First-principles data

* YbScSb4 (Amm2): DFT-PBE atomic volume 25.5 Å3/atom
* fergusonite YNbO4 (C2/c), -2.4% uniaxial strain along [100]: DFT-PBEsol atomic volume 12.0 Å3/atom [expt.: unstrained YNbO4 (C2/c): volume 12.36 Å³/atom (diffraction)]
* Mg5ZnO6 (P31m), at 15 GPa: PET-OMAD-S (machine-learned potential) atomic volume 10.2 Å3/atom
* ordered Si0.5Ge0.5 (P-6m2): DFT (LDA) atomic volume 20.6 Å3/atom